{"formula": "CsV4O8", "sg": "Cm", "xc": "r²SCAN", "largest atomic moment [μB]": 0.99, "magnetisation [T]": 0.28}
{"formula": "NaMoN2", "sg": "P63/mmc", "case": "(10-13) surface", "xc": "r²SCAN", "work function [eV]": 3.7}
{"formula": "CdV2O4(OH)2", "sg": "No. 62", "case": "ion: Cu, by: interstitial, directions: 1", "xc": "a learned potential (on structures that it relaxed and DFT didn't)", "migration barrier for interstitial Cu along the easiest path, by a learned potential [eV]": 0.85}
{"formula": "Ti3O3N2", "sg": "No. 36", "case": "aluminum on the titanium site (Al_Ti)", "xc": "r2SCAN, against HSE06's band edges", "defect's donor level, below the conduction-band bottom [eV]": 1.57, "defect's acceptor level, above the valence-band top [eV]": 1.19, "defect's deepest level, from the nearer band edge [eV]": 1.19}
{"formula": "ordered In0.25Al0.75Sb", "sg": "No. 121", "xc": "HSE06+D3", "computed band gap [eV]": 1.6}
{"formula": "LuIn3O6", "sg": "No. 155", "xc": "r2SCAN for the defects, against the other code's G0W0 band edges", "p-type doping limit above G0W0's valence-band top [eV]": 1.40, "n-type doping limit below G0W0's conduction-band bottom [eV]": -1.62}
{"formula": "Li3Ti7Ir7Cu3Ga3Sb4(11-23) surface", "sg": "No. 146", "xc": "r²SCAN", "remark": "may be polar", "surface energy [J/m2]": 1.7}
{"formula": "NaCr2O4", "sg": "No. 227", "xc": "r²SCAN", "volume [Å³/atom]": 11}
{"formula": "gadolinium orthoferrite", "sg": "No. 62", "xc": "HSE06", "computed band gap [eV]": 3.6, "experiment": "band gap = 2.18 eV (powder, UV-vis diffuse reflectance)"}
{"formula": "NaTiTa2N4", "sg": "No. 166", "xc": "r²SCAN", "formation energy [eV/atom]": -1.3}
{"formula": "MgTiOsIr", "sg": "F-43m", "case": "(210) surface", "xc": "r²SCAN", "work function [eV]": 4.3}
{"formula": "NiPt", "sg": "No. 166", "xc": "r²SCAN", "density [g/cm³]": 15.85, "energy above competing phases [meV/atom]": 109, "cohesive energy [eV/atom]": 5.19, "states at Fermi level [per eV per atom]": 1.11}
{"formula": "La3CuON2", "sg": "No. 123", "xc": "r²SCAN", "shear modulus [GPa]": 65, "Young's modulus [GPa]": 166}
{"formula": "BeSnF6", "sg": "No. 148", "xc": "r²SCAN", "net magnetic moment [μB/atom]": 0.0}
{"formula": "sodium hexahydroxyplatinate", "sg": "No. 147", "xc": "HSE06", "computed least direct gap [eV]": 4.51}
{"formula": "Ca4(SH)(OH)7", "sg": "No. 156", "xc": "r2SCAN+rVV10", "volume [Å³/atom]": 12}